Calculated properties

compound, space group, measured, method, result
KMgHg6, P4/mmm, -, r2SCAN meta-GGA, formation energy from the elements -0.1 eV per atom
NaFe11O16, Cm, -, r²SCAN+U, magnetization M 0.5 μB per atom
Lu₂HgSe₄, "Fd3̄m, No. 227", -, r²SCAN+rVV10, mass density 7.52 g/cm³; cohesive energy per atom 4.52 eV per atom
Co3O4, Cmmm, "Co3O4 (Fd-3m): volume = 9.43 Å³/atom (296 K, diffraction)", r2SCAN meta-GGA, average volume per atom 9 Å³/atom